## trigonal RuCu2Al2 (P3m1)
PET-MAD-S 1.6 (machine-learned potential) results
elastic stiffness coefficient c44: 39.93 GPa
Poisson's ratio (Voigt–Reuss–Hill average): 0.332
v_L (polycrystal): 5.418 km/s
transverse acoustic velocity v_T in polycrystalline form: 2.720 km/s
Debye characteristic temperature from elastic data: 373.5 K

## tetragonal Cu2GaBTe4 (I-4)
rev-vdW-DF2 results
cell volume per atom: 25 Å3/atom

## InAl3Sb2P2 (P3m1), +1.5% uniaxial strain along [1-100]
PBEsol results
min. optical phonon freq. at Γ (imag. as negative): 38.10 cm^-1

## orthorhombic Li3IrO4 (Cmmm)
SevenNet-l3i5 (machine-learned potential) results
remark: not the ground state; without LO-TO splitting
highest Γ-point phonon frequency: 683 cm^-1

## rhombohedral aluminium monotelluride (R-3m)
TASK results
calculated lowest direct bandgap: 3.076 eV

## tetragonal Lu2SiGeS2 (P-4m2)
SG4 results
cell volume per atom: 19 Å3/atom

## trigonal V2CrS6 (P-31m)
HSE06 results
remark: doubtful: it includes the strain energy of another functional's geometry
ΔH_f: -0.9 eV atom⁻¹

## trigonal InGa5As6 (P31m), uniaxial strain ∥ [11-20]: +1.5%
HSE06 results
lattice constant a: 7.030 angstrom
c lattice constant: 6.664 angstrom
ρ_calc: 5.265 g/cc
average nearest-neighbour interatomic distance: 2.477 angstrom
shortest As–neighbor distance in the first coordination shell: 2.446 angstrom
d_max from As to its first coordination shell: 2.634 angstrom

## Mn2GeSe4 (Cmmm), on the lattice of Mn2SnSe4
PBEsol results
magnetic moment: 0.0 μ_B/atom

## trigonal AlBN2 (P3m1), pressurized to 2.5 GPa
HSE06+BSE results
index of refraction at 589 nm (excitons included): 2.318

## orthorhombic manganese aluminum germanide (Pnma), same cell size and shape as MnAlSi
HSE06 results
calculated band gap: 1.7 eV
experimental value: unstrained MnAlGe (P4/nmm): band gap = 0 eV (metallic, no gap)

## tetragonal RhPb2 (I4/mcm)
PBEsol results
cell volume per atom: 22 Å3/atom
experimental value: volume = 21.64 Å³/atom (diffraction)